Computed values

LaCrP<sub>2</sub>O<sub>8</sub> in P-3 by PBEsol+SOC => maximum spin magnetic moment on a single atom 2.770 μ_B, largest orbital moment magnitude on any atom 0.034 μ_B
CuV<sub>2</sub>O<sub>6</sub> in P-1, (110) surface plane, 6.4 Å film by DFT (PBEsol) => maximum spin magnetic moment on a single atom 0.557 μ_B
Bi2InFeO6 in R3 by OFR2 => maximum spin magnetic moment on a single atom 3.954 μ_B
Rb4KI5 in Immm, neutral H interstitial, 30-atom cell by HSE06 hybrid DFT (remark: doubtful: two programs disagree under PBEsol) => maximum spin magnetic moment on a single atom 0.616 μ_B
L12-ordered CrPt<sub>3</sub>, (311) surface plane, 3.5 Å film by HSE06 hybrid DFT (remark: doubtful: the result may have an error that comes from the set-up or the analysis) => maximum spin magnetic moment on a single atom 3.598 μ_B
Pb<sub>2</sub>UCoO<sub>6</sub> in Fm-3m by HSE06 hybrid DFT => maximum spin magnetic moment on a single atom 2.622 μ_B
rhombohedral double perovskite Ba<sub>2</sub>BiTaO<sub>6</sub>, Mo substitutional on Bi, 1 in 4 by r2SCAN meta-GGA (remark: doubtful) => maximum spin magnetic moment on a single atom 1.956 μ_B
GdO<sub>2</sub> in C2/m, (010) surface plane, 7.8 Å film by r2SCAN meta-GGA => maximum spin magnetic moment on a single atom 6.904 μ_B
La<sub>2</sub>NiGaO<sub>6</sub> in C2/m, neutral O vacancy defect (site 2 of 2), 40-atom cell by r2SCAN meta-GGA => maximum spin magnetic moment on a single atom 1.585 μ_B
Cs<sub>2</sub>HfBrI<sub>5</sub> in I4mm, neutral H at an interstitial site, 36-atom cell by SOGGA => maximum spin magnetic moment on a single atom 0.217 μ_B
KMnF3, (100) film, about 9 Å thick by HSE12 (remark: not the ground state) => maximum spin magnetic moment on a single atom 4.461 μ_B
Nb<sub>2</sub>MoVS<sub>8</sub> in Pmm2 by HISS => maximum spin magnetic moment on a single atom 1.598 μ_B
La<sub>2</sub>NiO<sub>4</sub> in Cmce by r2SCAN+rVV10 => maximum spin magnetic moment on a single atom 1.660 μ_B [experiment: ordered moment 1.7 μB (for Ni, roughly, by neutron diffraction)]
BaMnWO<sub>6</sub> in P312, (11-20) surface plane, 10.2 Å film by HSE06 hybrid DFT => maximum spin magnetic moment on a single atom 2.731 μ_B
SbVO<sub>4</sub> in P2<sub>1</sub>/c, (001) surface plane, 7.7 Å film by HSE06 hybrid DFT (remark: not the ground state) => maximum spin magnetic moment on a single atom 1.528 μ_B
H<sub>8</sub>CdCuO<sub>4</sub>Cl<sub>4</sub> in P-1 by DFT (PBEsol) => maximum spin magnetic moment on a single atom 0.581 μ_B
Sr2MnO3F in P4/nmm, (100) surface, 7.6 Å film by HSE06 hybrid DFT (remark: not the ground state) => maximum spin magnetic moment on a single atom 3.399 μ_B
SrCuCo2F8 in Cmmm, (010) surface, 10.8 Å film by PBEsol+U => maximum spin magnetic moment on a single atom 2.795 μ_B
BaSr2CrF8 in P-1, (110) surface, 10.6 Å film by r2SCAN+rVV10 => maximum spin magnetic moment on a single atom 3.274 μ_B
MgNiP<sub>2</sub>O<sub>7</sub> in C2 by DFT (PBEsol) => maximum spin magnetic moment on a single atom 1.607 μ_B
K<sub>6</sub>MnTe<sub>4</sub> in P6<sub>3</sub>mc, neutral Mn-on-Te antisite defect (7-fold site), 44-atom cell by SCAN0 => maximum spin magnetic moment on a single atom 4.547 μ_B
U<sub>4</sub>Te<sub>3</sub>O<sub>4</sub> in I4/mmm by DFT (PBEsol) => maximum spin magnetic moment on a single atom 1.892 μ_B
Tl2MnSnTe4 in I-42m, (100) surface, 4.2 Å film by HISS (remark: not the ground state) => maximum spin magnetic moment on a single atom 4.698 μ_B
CaCo4As2 in P42/mnm, (001) surface, 9.0 Å film by HSE06 hybrid DFT (remark: doubtful: the cells may be in different spin or electronic states, so their differences needn't come from the stated change) => maximum spin magnetic moment on a single atom 2.071 μ_B